* double perovskite La2CrFeO6 (R-3), -2% uniaxial strain along [0001]: MACE-MPA-0 (machine-learned potential) (remark: not the ground state) average volume per atom 12.3 Å^3/atom
* orthorhombic GaInAsSb (#25): PET-OMat-S (machine-learned potential) average volume per atom 29.9 Å^3/atom
* trigonal Ga3InCu4O8 (#164), (10-10) biaxial strain, ε = +2%: GGA-PBEsol average volume per atom 11.9 Å^3/atom
* cubic PbHfSr2O6 (#225): GGA-PBEsol average volume per atom 14.4 Å^3/atom
* L10 FeNi: CHGNet 0.3.0 (machine-learned potential) average volume per atom 11.2 Å^3/atom [expt.: volume = 11.49 Å³/atom (diffraction)]
* Mg2GeSiO6 (Cc), +3.6% uniaxial strain along [010]: SevenNet-l3i5 (machine-learned potential) average volume per atom 12.0 Å^3/atom
* BaSrTi2O6 (P4/mmm): SevenNet-0+D3(BJ) (machine-learned potential) average volume per atom 12.4 Å^3/atom
* SnCd3S4 (P4/mmm): DFT-LDA average volume per atom 20.1 Å^3/atom
* tetragonal GeO2 (germanium oxide) (#141): DFT-LDA average volume per atom 10.1 Å^3/atom [expt.: GeO2 (P42/mnm): volume = 9.26 Å³/atom (diffraction)]
* B1 hafnium mononitride: GGA-PBE average volume per atom 11.7 Å^3/atom [expt.: volume = 11.53 Å³/atom (diffraction)]
* SrCaO2 (R-3m): DFT-LDA average volume per atom 14.7 Å^3/atom
* B2 NiMn (Pm-3m), at 16 GPa: GGA-PBEsol average volume per atom 11.0 Å^3/atom [expt.: NiMn (Pm-3m) at ambient pressure: volume = 13.23 Å³/atom (diffraction)]